With DFT (PBEsol), we obtain for C1 Ge7 in P-43m, no. 215 (biaxially strained by +1.5% in the (001) plane) a density of states within about 0.2 eV of the Fermi level of 0.108 states/eV per atom, an energy relative to the unstrained cell of 3.689 meV/atom and a mean in-plane stress, positive in tension of 2.020 GPa. With DFT (PBE), we obtain for HfZr2NbO8 in Pmm2 (+1.6% uniaxial strain along [001], other dimensions held) (remark: doubtful) a density of states within about 0.4 eV of the Fermi level of 0.261 states/eV per atom. With MACE-MPA-0 (machine-learned potential), we obtain for RuFeTe4 in P2/m a volume of 22.5 Å³/atom. Calculations on Ag1 Cu1 Mg1 in Imma, no. 74 with DFT (PBEsol) yield an energy of formation of -0.10 eV/atom. With LAK, we obtain for a sheet of TlI an ionization energy of 5.39 eV. Calculations on Li1 O6 Rb1 Ta2 in Amm2, no. 38 with DFT (PBE) yield a lattice constant a of 7.974 Å, a lattice constant b of 5.677 Å, a lattice constant c of 5.793 Å, a density of 6.969 g/cm³, a mean distance to the nearest neighbour of 2.023 Å and a shortest distance from Li to its first shell of neighbours of 1.944 Å. With GW (G0W0 from PBEsol), we obtain for Al1 Ca2 O6 Ta1 in I4/m, no. 87 a calculated band gap of 6.08 eV. With optB88-vdW, we obtain for Y2Al2GeSi in Amm2 (at 16 GPa) a density of states within about 0.2 eV of the Fermi level of 0.265 states/eV per atom. With DFT (PBE), we obtain for a sheet of ZrTiSn2S8 an electron affinity of 6.30 eV. With PBE+U, we obtain for Ag2 Fe3 O8 Te1 in P-1, no. 2 a largest spin moment on one atom of 4.260 μB. With PET-OMAD-S (machine-learned potential), we obtain for Ge3 N8 Si2 Sn1 in Pm, no. 6 (shear strain of +4.5% between the [010] and [001] directions) an energy relative to the unstrained cell of 3.770 meV/atom and a shear stress of 2.255 GPa. Calculations on B1 In1 N1 P1 in R3m, no. 160 with SevenNet-l3i5+D3(BJ) (machine-learned potential) yield a shear modulus (Hill average) of 36.12 GPa, a Young's modulus (Hill average) of 100.3 GPa, an elastic constant C11 of 233.0 GPa, an elastic constant C12 of 143.6 GPa, an elastic constant C13 of 86.87 GPa and an elastic constant C33 of 251.6 GPa. As measured, TiO2 (rutile, P42/mnm) at ambient pressure has a smallest direct gap of 3.2 eV. Calculations on rutile TiO2 in P42/mnm (at 10 GPa) with DFT (PBE) yield a calculated smallest direct gap of 1.854 eV. With DFT (PBEsol), we obtain for Hf3 O8 Zr1 in P1, no. 1 (+1.5% (001) biaxial strain, out-of-plane dimension fixed) a mean in-plane stress, positive in tension of 7.788 GPa. Experiment gives ZrZn2 (MgCu2 type, Fd-3m) at ambient pressure a = 7.381 Å. Experiment gives ZrZn2 (cubic, Fd-3m) at ambient pressure a density of 7.16 g/cm³. Calculations on cubic Laves phase ZrZn2 (at 4 gigapascals) with DFT (r2SCAN) yield a lattice constant a of 7.265 Å, a density of 7.689 g/cm³, a mean distance to the nearest neighbour of 2.717 Å, a shortest distance from Zn to its first shell of neighbours of 2.569 Å, a longest distance from Zn to its first shell of neighbours of 2.569 Å and a change in volume of -3.207 %. With WC, we obtain for Ru2Ni in P63/mmc a density of states within about 0.2 eV of the Fermi level of 1.115 states/eV per atom. Calculations on Ga1 N2 Y1 in P-4m2, no. 115 with PET-OMat-S (machine-learned potential) yield an energy of formation of -0.85 eV/atom. Calculations on N3 Nb1 Zr2 in Fmmm, no. 69 with DFT (PBE) yield a volume of 11.7 Å³/atom. Calculations on zinc-blende gallium bismuthide in F-43m, no. 216 with DFT (PBE) yield a density of states within about 0.2 eV of the Fermi level of 0.102 states/eV per atom. Calculations on Cs1 Re1 Se4 in I4_1/amd, no. 141 with DFT (PBE) yield a lowest optical phonon at the zone centre (negative if imaginary) of -25.26 cm⁻¹. With rSCAN, we obtain for As1 I2 Na1 Sr2 in P-6m2, no. 187 a hole mass (harmonic mean over directions) of 1.125 m_e. Calculations on Cd4HgSe5 in I-4m2 with rSCAN yield a volume of 29.0 Å³/atom. With PBEsol+D3(BJ), we obtain for As2 I2 Na3 Sb1 in Fmm2, no. 42 (remark: doubtful: it includes the strain energy of another functional's geometry) an energy of formation of -0.50 eV/atom. With DFT (r2SCAN), we obtain for Mg8 S7 Se1 in P3m1, no. 156 (+1% strain applied along the [1-100] axis) a calculated smallest direct gap of 3.205 eV. Calculations on Al1 O3 Ti1 in R-3, no. 148 with DFT (PBEsol) (remark: doubtful: the average over energy may be far from the value at the Fermi level itself, and can even change the other way) yield a density of states within about 0.2 eV of the Fermi level of 0.389 states/eV per atom. In experiments on Li3N (P6/mmm), the volume is 11.36 Å³/atom (diffraction). With DFT (PBE), we obtain for alpha-lithium nitride a volume of 11.1 Å³/atom. With DFT-LDA, we obtain for a sheet of Al2 Se1 Te1 an ionization energy of 5.42 eV. With DFT (r2SCAN), we obtain for C2 Si1 V1 in P6_3mc, no. 186 a density of states within about 0.2 eV of the Fermi level of 0.454 states/eV per atom. Calculations on Al1 As3 Ga2 in P3m1, no. 156 with DFT (PBE) yield a volume of 23.7 Å³/atom. Calculations on O4 Pb1 Si1 in P2_1, no. 4 with MACE-MPA-0 (machine-learned potential) yield an energy of formation of -1.85 eV/atom. With DFT (r2SCAN), we obtain for Ni1 Ru1 Si2 in P2_1, no. 4 (+1% strain applied along the [010] axis) a lattice constant a of 4.547 Å, a lattice constant b of 4.659 Å, a lattice constant c of 4.553 Å, a density of 7.436 g/cm³, a mean distance to the nearest neighbour of 2.362 Å and a shortest distance from Ni to its first shell of neighbours of 2.344 Å. Measurements on LiNbO3 (R3c) find a volume of 10.62 Å³/atom (300 K, diffraction). With PET-OMat-S+D3(BJ) (machine-learned potential), we obtain for ferroelectric lithium niobate in R3c, no. 161 a volume of 10.7 Å³/atom.